PET-OMat-S (machine-learned potential) gives VCoSi (F-43m) an E_form of -0.54 eV/atom. PBEsol gives orthorhombic ordered In0.8Ga0.2Sb (Imm2) a volume per atom of 33.3 Å3/atom. rVV10 gives trigonal W3S5Se (P3m1) a lowest ω_opt(Γ) (< 0 if imaginary) of 19.86 cm^-1. PBEsol predicts that rhombohedral TiTaRe2Mo4 (R-3m) has an E_form of -0.18 eV/atom. AK13 gives double perovskite Ba2ScSbO6 a calculated smallest valence-to-conduction band gap at the same k-point of 3.899 eV. In experiments on it, the band gap is 4.2 eV (powder, diffuse reflectance). r²SCAN gives Y3AgO6 (P2/m) a static dielectric constant ε0 of 18.6. r²SCAN+D3(BJ) gives orthorhombic ZrV2Nb3 (Imm2) (remark: doubtful: it includes the strain energy of another functional's geometry) an E_form of 0.13 eV/atom. EAM (force field) gives θ-Al2Cu a volume per atom of 14.7 Å3/atom. In the lab, Al2Cu (I4/mcm) shows a volume of 14.96 Å³/atom (diffraction). OFR2 gives tetragonal ScTiAg8 (P4/m) a volume per atom of 16.8 Å3/atom. PBEsol gives rock-salt SnSe (Fm-3m) (-1.2% uniaxial strain along [110]) (remark: doubtful; without LO-TO splitting) a highest Γ-point phonon frequency of 48 cm^-1. LDA gives tetragonal LaScCu2 (P4/mmm) (with the lattice vectors of LaScZn2) a calculated band gap of 0.00 eV. LDA predicts that hexagonal CaBi (P6_3/mmc) (+0.8% biaxial strain parallel to (0001)) (remark: doubtful) has a total energy per atom referenced to zero strain of 0.922 meV atom⁻¹.